{"formula": "NiAg", "sg": "R-3m", "case": "(11-20)-plane biaxial strain: +3%", "xc": "GGA-PBE", "theoretical band gap [eV]": 0.00}
{"formula": "TiSi2O6", "sg": "C222", "xc": "PET-MAD-S 1.6 (machine-learned potential)", "volume [Å³/atom]": 15.6}
{"formula": "cubic SrSnO3", "sg": "Pm-3m", "xc": "GW (G0W0 from PBEsol)", "theoretical band gap [eV]": 3.02, "measured": "SrSnO3 (Pnma): band gap = 3.88 eV (powder, optical absorption edge)"}
{"formula": "Ti2Mo3Ni", "sg": "P3m1", "xc": "GGA-PBEsol", "lattice constant a [Å]": 2.728, "lattice constant c [Å]": 13.88, "density [g/cm³]": 8.208, "mean distance to the nearest neighbour [Å]": 2.657, "shortest distance from Mo to its first shell of neighbours [Å]": 2.634, "longest distance from Mo to its first shell of neighbours [Å]": 2.918}
{"formula": "CuPt-ordered InAlP2", "sg": "R3m", "case": "-2.4% biaxial strain in the (0001) plane", "xc": "GGA-PBEsol", "volume [Å³/atom]": 22.0}
{"formula": "tetragonal HfO2", "case": "(100)-plane biaxial strain: -1.2%", "xc": "PET-MAD-S 1.6 (machine-learned potential)", "lowest optical phonon at the zone centre (negative if imaginary) [cm⁻¹]": -42.78}
{"formula": "ordered In0.5Al0.5N", "sg": "P3m1", "xc": "PET-OMAD-S (machine-learned potential)", "volume [Å³/atom]": 12.9}
{"formula": "InCr3Ga2O9", "sg": "Cmcm", "xc": "r2SCAN meta-GGA", "magnetic moment [μB/atom]": 0.60}
{"formula": "Rb2Na4Mn2O5", "sg": "P4_2/mnm", "xc": "r2SCAN meta-GGA", "magnetic moment [μB/atom]": 0.00}
{"formula": "MnS2", "case": "two-dimensional crystal", "xc": "r2SCAN meta-GGA", "remark": "not the ground state", "magnetic moment [μB/atom]": 1.00}
{"formula": "PbSe", "sg": "Cmcm", "xc": "PET-OMat-S (machine-learned potential)", "remark": "doubtful: it includes the strain energy of another functional's geometry", "formation energy [eV/atom]": -0.52, "measured": "PbSe (Fm-3m): formation enthalpy = -24.6 kcal/mol (298 K)"}
{"formula": "Cd8Se7Te", "sg": "C2/m", "xc": "GGA-PBEsol", "theoretical band gap [eV]": 0.00}
{"formula": "HgGa", "sg": "Aem2", "case": "cell parameters taken from InGa", "xc": "GGA-PBE", "remark": "doubtful", "density of states within about 0.2 eV of the Fermi level [states/eV per atom]": 0.414}
{"formula": "BiSbSeTe2", "case": "two-dimensional crystal, strained -1.5% along both in-plane axes", "xc": "GGA-PBEsol", "mean distance to the nearest neighbour [Å]": 2.983, "height between the outermost atoms [Å]": 7.231, "shortest distance from Te to its first shell of neighbours [Å]": 2.959, "longest distance from Te to its first shell of neighbours [Å]": 3.008}
{"formula": "ordered Ti0.5Hf0.5O2", "sg": "Cmmm", "case": "(001)-plane biaxial strain: +0.8%", "xc": "HSE06 hybrid DFT", "theoretical smallest direct gap [eV]": 3.850}
{"formula": "TeMoO6", "sg": "P4/mmm", "xc": "DFT-LDA", "remark": "doubtful: it includes the strain energy of another functional's geometry", "formation energy [eV/atom]": -1.65}
{"formula": "Sn2ZrTiO6", "sg": "P4/mmm", "xc": "GGA-PBEsol", "volume [Å³/atom]": 13.0}
{"formula": "Zr2SnPtS8", "case": "two-dimensional crystal", "xc": "revPBE", "electron affinity [eV]": 5.31}
{"formula": "NaSnS2", "sg": "Imma", "xc": "GGA-PBEsol", "formation energy [eV/atom]": -0.74}
{"formula": "19H-SiC", "sg": "P3m1", "xc": "GGA-PBEsol", "formation energy [eV/atom]": -0.27, "measured": "SiC (cubic, beta, F-43m): formation enthalpy = -65.3 kJ/mol (298.15 K)"}
{"formula": "Pt4GeSi3", "sg": "Pmc21", "xc": "rSCAN", "theoretical band gap [eV]": 0.00}
{"formula": "PbGe9", "sg": "Imm2", "xc": "PET-OMat-S (machine-learned potential)", "bulk modulus [GPa]": 51}
{"formula": "CdPbS2", "sg": "P4/mmm", "case": "P = 2 GPa", "xc": "PBEsol+D3(BJ)", "volume [Å³/atom]": 21.3}
{"formula": "Fe3SSe2", "sg": "P-6m2", "xc": "GGA-PBE", "volume [Å³/atom]": 15.2}
{"formula": "BaSi", "sg": "Cmcm", "xc": "PBEsol+SOC", "density of states within about 0.2 eV of the Fermi level [states/eV per atom]": 0.362, "mean Fermi velocity [10⁵ m/s]": 3.331}
{"formula": "MoGeSi", "sg": "P21/m", "case": "+2% uniaxial strain along [100]", "xc": "GGA-PBEsol", "density of states within about 0.4 eV of the Fermi level [states/eV per atom]": 0.147}
{"formula": "BaPbTi2O6", "sg": "Amm2", "xc": "GW (G0W0 from PBE)", "theoretical band gap [eV]": 3.60}
{"formula": "NaHgH3", "sg": "Pm-3m", "xc": "r2SCAN meta-GGA", "theoretical band gap [eV]": 0.00}
{"formula": "Cd3SeTe2", "sg": "I-4m2", "case": "-3.6% [100] uniaxial strain", "xc": "GGA-PBE", "volume [Å³/atom]": 33.9}
{"formula": "SnZrNb2S8", "sg": "P3m1", "xc": "DFT-LDA", "theoretical band gap [eV]": 0.00}
{"formula": "Ba2ZnN2", "sg": "I4/mmm", "case": "-3% biaxial strain in the (100) plane", "xc": "MACE-MPA-0 (machine-learned potential)", "lowest optical phonon at the zone centre (negative if imaginary) [cm⁻¹]": 72.02}
{"formula": "HfZr2GeO8", "sg": "Cm", "xc": "rSCAN", "theoretical band gap [eV]": 3.93}